Simulation summary

Compound  Space group  System  Functional  Cell length a [Å]  Unit cell dimension c [Å]  Mass per unit volume [g/cc]  Average nearest-neighbor distance [Å]  Shortest Ga–neighbor distance in the first coordination shell [Å]  Longest Ga–X distance (X = first-shell neighbor) [Å]  lab value
delafossite silver gallate  R-3m, no. 166  (0001) biaxial strain, ε = -2%  r2SCAN  2.931  18.77  7.476  2.010  1.980  1.980  unstrained AgGaO2 (3-layer polytype, R-3m): a = 2.991, c = 18.555 Å (powder XRD)